Computed values

1. TiMoSe2S2 in P3m1: r2SCAN+rVV10 ΔH_f -1.12 eV atom⁻¹
2. TiAg in P-3m1: DFT (r2SCAN) atomic volume 17.4 Å³/atom; vs experimental value: TiAg (P4/mmm): volume 17.17 Å³/atom (diffraction)
3. CeMgCu4 in F-43m: DFT (r2SCAN) crystallographic density D_x 7.34 g/cm3, formation energy with respect to competing phases 0 meV/atom, cohesion energy 3.69 eV atom⁻¹, density of states at the Fermi energy 0.66 per eV per atom
4. Cr2Mn3H5 in P-3m1: DFT (r2SCAN) atomic volume 7.5 Å³/atom
5. GaSi3N5 in Pna21: DFT (r2SCAN) atomic volume 10.9 Å³/atom
6. Ag2NbO3 in P4/mmm: DFT (r2SCAN) crystallographic density D_x 6.27 g/cm3, formation energy with respect to competing phases 161 meV/atom, cohesion energy 5.03 eV atom⁻¹, density of states at the Fermi energy 0.08 per eV per atom
7. Ta6IrAu in Pm-3, (111) facet: DFT (r2SCAN) specific surface energy 2.83 J m-2
8. Co3Ga2 in R-3m: DFT (PBEsol) ΔH_f -0.14 eV atom⁻¹
9. LuAg3Sb2 in P-3m1, spin polarization neglected: r2SCAN+rVV10 atomic volume 21.9 Å³/atom
10. CrV2O2F4 in Pmn21: r2SCAN+U crystallographic density D_x 4.29 g/cm3, formation energy with respect to competing phases 42 meV/atom
11. Cu2O(SO4) in Fddd: hybrid DFT (HSE06) calculated band gap 3.71 eV
12. FeIr in I41/amd: DFT (r2SCAN) site magnetic moment (max.) 3.05 μ_B, magnetization 0.00 T, unsigned degree of spin polarisation at E_F 0.00 %, ferromagnetic stabilization energy relative to the lowest competing magnetic order -62 meV per magnetic atom
13. CaCuSnS2 in Pm: DFT (r2SCAN) ΔH_f -1.14 eV atom⁻¹
14. FeCo2Zn in Fm-3m: DFT (r2SCAN) crystallographic density D_x 8.71 g/cm3, formation energy with respect to competing phases 88 meV/atom, cohesion energy 3.95 eV atom⁻¹, density of states at the Fermi energy 0.90 per eV per atom
15. CuVF4 in P1: r2SCAN+U magnetic moment per atom 0.26 Bohr magnetons per atom
16. NbRuIn2Sn3 in P-421m, spin polarization neglected: DFT (r2SCAN) crystallographic density D_x 8.26 g/cm3, cohesion energy 3.91 eV atom⁻¹, density of states at the Fermi energy 0.597 per eV per atom
17. CBi in C2/m: r2SCAN+rVV10 atomic volume 28.1 Å³/atom
18. AlMoO3(PO4) in P21/c: r2SCAN+rVV10 atomic volume 13.7 Å³/atom
19. La2FeSi4 in Amm2: DFT (r2SCAN) crystallographic density D_x 5.01 g/cm3, formation energy with respect to competing phases 114 meV/atom, cohesion energy 4.98 eV atom⁻¹, density of states at the Fermi energy 0.47 per eV per atom
20. Mg3ZnO4 in I4/mmm: hybrid DFT (HSE06) calculated smallest valence-to-conduction band separation at the same k-point 5.47 eV
21. Zn2SnAs2Te in P3m1: r2SCAN+rVV10 atomic volume 26.0 Å³/atom
22. Li2SrF4 in I-4: hybrid DFT (HSE06) calculated band gap 9.42 eV
23. KTlBr4 in Pnna: r2SCAN+rVV10 calculated band gap 2.08 eV
24. NaMoRe2O6 in P-1, no spin: DFT (r2SCAN) crystallographic density D_x 8.34 g/cm3, cohesion energy 5.64 eV atom⁻¹, density of states at the Fermi energy 0.091 per eV per atom
25. Li2Zn6FeGaO8(CO3)2 in Pc: r2SCAN+U incompressibility 108 GPa
26. PdGeS3 in Pmma: rev-vdW-DF2 atomic volume 21.4 Å³/atom
27. Cs3PdO2 in P42/mnm: DFT (r2SCAN) (remark: the magnetic order is undecided) site magnetic moment (max.) 0.46 μ_B, magnetization 0.07 T, ferromagnetic stabilization energy relative to the lowest competing magnetic order 0.0 meV per magnetic atom
28. Ba3Ru2P4 in Aem2: DFT (r2SCAN) magnetic moment per atom 0.00 Bohr magnetons per atom
29. MgCoCu in P-4m2: DFT (r2SCAN) magnetic moment per atom 0.52 Bohr magnetons per atom
30. TcOsSb4 in P2/m, (101) facet: DFT (r2SCAN) specific surface energy 0.93 J m-2
31. Ba2AsN3 in Cmcm: DFT (r2SCAN) shear modulus 37 GPa, E 96 GPa
32. Fe2Ru3Al in P4/mmm: DFT (r2SCAN) atomic volume 13.1 Å³/atom